{"formula": "SrNiPdSi", "sg": "P63mc", "xc": "DFT-r2SCAN", "density of electronic states g(E) within roughly 0.2 eV on either side of the Fermi level [states/eV per atom]": 0.522, "energy per atom referenced to the R3m structure [meV per atom]": -1.17}
{"formula": "trigonal PtNi3Cu2", "sg": "P-3m1", "xc": "DFT-PBEsol", "cell volume per atom [Å3/atom]": 11.5}
{"formula": "AgGaP2Se6", "sg": "P-31c", "case": "+1% biaxial strain in the (0001) plane", "xc": "CHGNet 0.3.0+D3(BJ) (machine-learned potential)", "remark": "doubtful: it relaxed to a cell whose proportions differ from the given one's by over 8%", "cell volume per atom [Å3/atom]": 21.8, "experimental value": "unstrained AgGaP2Se6 (P-31c): volume 23.44 Å³/atom (diffraction)"}
{"formula": "orthorhombic Pb3STe2", "sg": "Immm", "xc": "mTASK", "remark": "doubtful", "effective mass of electrons [m0]": 0.19}
{"formula": "monoclinic Mg5FeS6", "sg": "C2/m", "xc": "DFT-PBEsol", "remark": "doubtful", "computed energy gap [eV]": 0.00}
{"formula": "cubic nickel", "sg": "Fm-3m", "xc": "DFT-PBEsol", "bulk modulus B0 [GPa]": 227, "experimental value": "bulk modulus 190 GPa (fcc)"}
{"formula": "rhombohedral KRuO3", "sg": "R-3", "xc": "DFT-PBEsol", "cell volume per atom [Å3/atom]": 14.3}
{"formula": "KNaTa2O6", "sg": "Amm2", "case": "+4.5% biaxial strain in the (001) plane", "xc": "DFT-PBEsol", "remark": "without LO-TO splitting", "maximum zone-center phonon frequency (no LO-TO splitting) [1/cm]": 699}
{"formula": "orthorhombic Cu3AgO4", "sg": "Cmmm", "xc": "DFT-HSE06", "remark": "doubtful: it includes the strain energy of another functional's geometry", "enthalpy of formation [eV per atom]": -0.23}
{"formula": "rhombohedral Ca2MnCl6", "sg": "R-3", "xc": "BEEF-vdW", "remark": "doubtful", "effective mass of electrons [m0]": 8.78}
{"formula": "trigonal BaZnBiH", "sg": "P3m1", "xc": "optPBE-vdW", "computed Eg (direct) [eV]": 0.198}
{"formula": "monoclinic Ag2HgPbS2Te2", "sg": "C2", "xc": "DFT-r2SCAN", "density ρ [g/cm³]": 6.589, "avg. NN distance rNN [Å]": 2.605, "lattice constant a [Å]": 13.81, "unit-cell edge length b [Å]": 6.152, "unit cell dimension c [Å]": 6.218, "lattice angle β of the conventional cell [deg]": 115.9}